| Compound | Space group | System | measured | Functional | Result |
|---|---|---|---|---|---|
| triclinic LiAg7Hg3Sn4TcTe8Se8 | P1, No. 1 | - | - | r²SCAN+rVV10 | shear modulus G 11 GPa; elastic modulus 30 GPa |
| hexagonal Fr2Si4O9 | P6_3/m, No. 176 | - | - | r²SCAN | volumetric mass density 5.70 g/cc; energy relative to competing phases 44 meV atom⁻¹ |
| orthorhombic BaReO4 | Cmcm, No. 63 | - | - | r²SCAN | largest atomic magnetic moment 0.13 μB; saturation magnetization 0.00 T; spin polarization ratio at the Fermi energy (absolute value) 0.00 %; ferromagnetic stabilization energy relative to the lowest competing magnetic order -6 meV per magnetic atom |
| monoclinic Y4HfN5 | C2/m, No. 12 | - | - | r²SCAN | volumetric mass density 7.23 g/cc; energy relative to competing phases 3 meV atom⁻¹; cohesive energy 6.66 eV/atom; density of states at the Fermi level 0.13 per eV per atom |
| orthorhombic Ti2V4N5 | Cmmm, No. 65 | - | - | r²SCAN | shear modulus G 172 GPa; elastic modulus 413 GPa |
| tetragonal BaTh2W6Si6C3 | P4/mmm, No. 123 | - | - | r²SCAN | heat of formation -0.23 eV/atom |
| triclinic K2BaGe4B14N14 | P1, No. 1 | - | - | HSE | theoretical band gap 1.64 eV |
| ZrTiCu2GeSi | I4mm | - | - | r²SCAN | average formation energy E_f for a vacancy set 2.24 eV |
| monoclinic Ta2MoC3 | C2/m, No. 12 | - | - | r²SCAN | volumetric mass density 12.57 g/cc; energy relative to competing phases 100 meV atom⁻¹; cohesive energy 7.81 eV/atom; density of states at the Fermi level 0.42 per eV per atom |
| wurtzite BeTe | - | - | BeTe (F-43m): band gap = 2.8 eV | HSE | theoretical band gap 2.90 eV |
| rhombohedral Ni2Cu4Zn5Ga2 | R-3m, No. 166 | (0001) facet | - | the study of adsorption in HSE06+D4 (starting from r²SCAN's structures) | adsorption energy ΔE_H calculated with HSE06+D4 -0.43 eV; energy of adsorption of CO from the D4-corrected HSE06 hybrid functional -1.49 eV; difference in adsorption energies (H minus CO) at the HSE06-D4 level 1.07 eV |
| orthorhombic InBF4 | Pnma, No. 62 | - | - | G0W0 from r²SCAN | minimum direct G0W0 band gap (r2SCAN starting point) 7.64 eV; minimum direct gap minus fundamental gap from G0W0 on top of r2SCAN 0.03 eV |
| cubic Ta4Ni4In3Ga | P-43m, No. 215 | - | - | GGA-PBEsol | atomic volume 16.8 A^3/atom |
| tetragonal LuO(OH) | I4/m, No. 87 | - | - | r²SCAN | heat of formation -2.77 eV/atom |
| Be6HgH12 | R-3 | - | - | r²SCAN | volumetric mass density 2.36 g/cc; energy relative to competing phases 35 meV atom⁻¹; cohesive energy 2.75 eV/atom |
| monoclinic BiPdO2 | P2_1/m, No. 11 | - | - | r²SCAN | magnetic moment per atom 0.00 Bohr magnetons per atom |
| Mn7Al6B28 | P6/m | - | - | r²SCAN | B_0 177 GPa |
| monoclinic AlWO4 | C2/m, No. 12 | - | volume = 9.78 Å³/atom (diffraction) | r²SCAN+rVV10 | atomic volume 9.8 A^3/atom |
| hexagonal BaSnO3 | P6_3/mmc, No. 194 | - | BaSnO3 (cubic perovskite, Pm-3m): smallest direct gap = 3.5 eV (approximate), band gap = 3.17 eV (single crystal, 5 K, optical absorption) | HSE | theoretical smallest direct gap 2.91 eV; theoretical electronic band gap E_g with SOC included 2.91 eV |
| NaCaMnV2(PO4)3 | C2/c | - | - | r²SCAN+U | magnetic moment per atom 0.00 Bohr magnetons per atom |
| cubic MgNi2Ga | Fm-3m, No. 225 | - | - | r²SCAN | magnetic moment per atom 0.00 Bohr magnetons per atom |
| PbMg2O4 | P4122 | (110) surface | - | r²SCAN | γ_surf 1.17 J/m² |
| monoclinic In3AsP2 | Cc, No. 9 | - | - | HSE | theoretical smallest direct gap 1.07 eV |
| orthorhombic WSi2 | Cccm, No. 66 | (101) facet | - | r²SCAN | γ_surf 2.40 J/m² |
| CuTaS2 | P3m1 | no spin | - | r²SCAN | atomic volume 16.4 A^3/atom |
| tetragonal Ta7S2 | I4/mmm, No. 139 | - | - | r²SCAN+rVV10 | volumetric mass density 14.20 g/cc; energy relative to competing phases 30 meV atom⁻¹; cohesive energy 7.65 eV/atom; density of states at the Fermi level 0.56 per eV per atom |
| rhombohedral Sn2AsTe | R3m, No. 160 | - | - | r²SCAN+rVV10 | shear modulus G 9 GPa; elastic modulus 26 GPa |
| orthorhombic GdAl | Pbcm, No. 57 | - | - | r²SCAN | shear modulus G 42 GPa; elastic modulus 103 GPa |
| monoclinic Sr3NiCu2 | C2/m, No. 12 | - | - | r²SCAN | heat of formation -0.01 eV/atom |
| tetragonal AgCd2AlTe4 | I-4, No. 82 | - | - | HSE06+D3 | theoretical smallest direct gap 1.83 eV; theoretical electronic band gap E_g with SOC included 1.57 eV; volumetric mass density 5.77 g/cc; energy relative to competing phases 5 meV atom⁻¹ |
| cubic Nb3Ir2SnO | Fd-3m, No. 227 | (100) facet | - | r²SCAN | γ_surf 1.92 J/m² |
| monoclinic Ti8MoC6Sb2 | Cm, No. 8 | - | - | GGA-PBEsol | atomic volume 13.2 A^3/atom |